We ran PBE on TaSbS5 (I4mm) and found that its atomic volume is 35 Å³ per atom.

We ran PBE+D3(BJ) on AlB$_{5}$N$_{6}$ (Amm2) and found that its atomic volume is 10 Å³ per atom.

When K2NaAlF6 (Fm-3m) (+1% biaxial strain in the (110) plane) is calculated with revPBE+D3(BJ), the atomic volume is 14 Å³ per atom. In experiments on unstrained K2NaAlF6 (Fm-3m), the volume is 13.36 Å³/atom (diffraction).

When Ag$_{4}$Cu$_{3}$Al (Pmm2) is calculated with CHGNet 0.3.0 (machine-learned potential), the atomic volume is 15 Å³ per atom.

We ran PBE on cobalt orthosilicate (Co$_{2}$SiO$_{4}$) (Fd$\bar{3}$m) (-3% biaxial strain in the (001) plane) and found that its atomic volume is 9 Å³ per atom. When unstrained Co2SiO4 (Pnma) is measured, the volume is 10.57 Å³/atom (diffraction).

We ran r2SCAN on TaSi4CGe4 (Imm2) and found that its atomic volume is 19 Å³ per atom.

We ran PBE on NaSc2LiO4 (C2/m, no. 12) and found that its atomic volume is 11 Å³ per atom.

When B2 ruthenium aluminide (Pm$\bar{3}$m) is calculated with r2SCAN, the atomic volume is 13 Å³ per atom. When it is measured, the volume is 13.39 Å³/atom (diffraction).

We ran PET-OMat-S (machine-learned potential) on Sc$_{5}$YN$_{6}$ (C2/m) (+2% uniaxial strain along [100]) and found that its atomic volume is 12 Å³ per atom.

We ran PBE+U on CsCoAs$_{3}$O$_{9}$ (P1) and found that its atomic volume is 17 Å³ per atom.

We ran PET-MAD-S 1.6 (machine-learned potential) on Sr$_{3}$CdF$_{8}$ (Pm$\bar{3}$m) and found that its atomic volume is 15 Å³ per atom.

We ran PET-MAD-S 1.6 (machine-learned potential) on fluorite-type nickel disilicide and found that its atomic volume is 13 Å³ per atom. In the lab, it shows a volume of 13.17 Å³/atom (diffraction).

When mullite-type Bi$_{2}$Al$_{4}$O$_{9}$ (-1% biaxial strain in the (001) plane) is calculated with PBE, the atomic volume is 12 Å³ per atom. In experiments on unstrained Bi2Al4O9 (Pbam), the volume is 11.91 Å³/atom (diffraction).

When TaCoNi$_{2}$Al$_{2}$ (Amm2) is calculated with EAM (force field), the atomic volume is 14 Å³ per atom.

When Ge$_{3}$Cd$_{3}$STe$_{5}$ (Pmmm) is calculated with MACE-MPA-0 (machine-learned potential), the atomic volume is 27 Å³ per atom.

We ran MACE-MPA-0 (machine-learned potential) on GaAlO$_{3}$ (Cm) (+2.25% biaxial strain in the (001) plane) and found that its atomic volume is 11 Å³ per atom.

We ran r²SCAN+D3(BJ) on W$_{4}$SSe$_{6}$Te (Cm) (-2.25% biaxial strain in the (100) plane) and found that its atomic volume is 20 Å³ per atom.

We ran PET-OMAD-S (machine-learned potential) on Sn$_{3}$PtS$_{7}$Se (R3m) (-0.5% uniaxial strain along [0001]) and found that its atomic volume is 23 Å³ per atom.

We ran RPBE on Na2AgBiSb2 (P-4m2) and found that its atomic volume is 31 Å³ per atom.

When C40 tantalum digermanide is calculated with SevenNet-0 (machine-learned potential), the atomic volume is 16 Å³ per atom. In experiments on it, the volume is 15.79 Å³/atom (diffraction).

When lithium niobate (LiNbO$_{3}$) (C2/m) (+0.8% uniaxial strain along [010]) is calculated with LDA, the atomic volume is 11 Å³ per atom. In the lab, unstrained LiNbO3 (R3c) shows a volume of 10.62 Å³/atom (293 K, diffraction).

We ran PET-OMAD-S (machine-learned potential) on InGaO$_{3}$ (R32) (-1.5% biaxial strain in the (10-10) plane) and found that its atomic volume is 11 Å³ per atom. As measured, unstrained InGaO3 (P63/mmc) has a volume of 11.42 Å³/atom (diffraction).

When CaLaSn$_{2}$O$_{6}$ (R32) is calculated with LDA, the atomic volume is 13 Å³ per atom.

When Cd$_{2}$OTe (P3m1) is calculated with RPBE, the atomic volume is 26 Å³ per atom.